HSE06 gives Zr7Au (P4/mmm) a density of states within about 0.2 eV of the Fermi level of 1.014 states/eV per atom. AM05 predicts that NaLuRuH6 (F-43m) (remark: without LO-TO splitting) has a highest zone-center phonon frequency of 1860 cm⁻¹. HSE06 predicts that Cu6SnTeSe4S4 (Imm2) has a volume of 21.9 Å³ per atom. revTPSS gives Mg2CdZnO4 (P-4m2) a calculated band gap of 1.33 eV. PBEsol predicts that Ba2AuAs (Fm-3m) has a volume of 30.4 Å³ per atom. PBEsol predicts that SnSi6C (P-42m) has a calculated band gap of 0.00 eV. HSE06 gives RbK2ScCl6 (R-3) (under uniaxial strain of +1.5% in the [11-20] direction) a calculated smallest direct gap of 5.896 eV. r2SCAN gives Sr4PbTe3Se2 (Cm) (remark: doubtful) a mean electron effective mass of 0.20 electron masses. PET-OMat-S (machine-learned potential) gives YNiGe2 (Amm2) (remark: without LO-TO splitting) a highest zone-center phonon frequency of 337 cm⁻¹. Experiment gives Pt3Al (P4/mbm) a formation enthalpy of -280 kJ/mol (quoted from the de Boer 1988 and Pretorius 1991 compilations). BEEF-vdW gives D0c Pt3Al a formation energy of -0.68 eV per atom. r2SCAN+D3(BJ) predicts that AcHgO6I (P312) has a hole mass (harmonic mean over directions) of 4.477 m_e. LDA predicts that Ba6InGaO10 (I-42m) has a density of states within about 0.4 eV of the Fermi level of 1.088 states/eV per atom. PBEsol gives PtPdCu6 (P4/mmm) a bulk modulus of 187 GPa. r2SCAN predicts that K4Cu4Se3S (Imm2) has a formation energy of -0.82 eV per atom. SevenNet-l3i5 (machine-learned potential) gives Nb2SiSb3 (P-4m2) an elastic constant C44 of 47.02 GPa and a Poisson's ratio (Hill average) of 0.388. revM06 gives CsK2Br3 (Immm) (at 6 GPa) a calculated band gap of 7.28 eV.